Formula; Symmetry; Case; Theory; Theoretical smallest direct gap [eV]; expt.
Al4PSb3; Pmm2; +2% biaxial strain in the (001) plane; PBEsol; 0.575; -
PbAl2HfO6; #155; -; HSE06; 4.387; -
La4CuGaO8; #12; -; revPBE+D3(BJ); 0.504; -
spinel Y2CdS4; #227; external pressure of 0.5 GPa; r²SCAN+D3(BJ)-ATM; 1.560; -
SnGeO2; P4/nmm; +1.5% biaxial strain in the (001) plane, other dimensions held; rev-vdW-DF2; 1.893; -
wurtzite AlSb; P63mc; -; B3LYP; 2.083; AlSb (F-43m): smallest direct gap = 2.15 eV
CaPbTe2; #123; -; PBE0@PBE; 2.043; -
beta-germanium telluride; -; -; HSE06; 0.448; -
theta-alumina; -; +1.5% uniaxial strain parallel to [010]; PBE0@PBE; 7.167; unstrained Al2O3 (α, R-3c): band gap = 8.7 eV (single crystal)
O3-NaCoO2; R-3m; -4.5% uniaxial strain along [0001], other dimensions held; PBEsol; 0.992; -
α-cristobalite SiO2; P41212; at 6 GPa; HSE06+D4; 7.795; SiO2 (P42/mnm) at ambient pressure: optical gap = 8.75 eV (single crystal, 290 K, optical absorption threshold)
La4Y2O9; #146; -1% equibiaxial strain in (0001); B3LYP+D3(BJ)-ATM; 6.096; -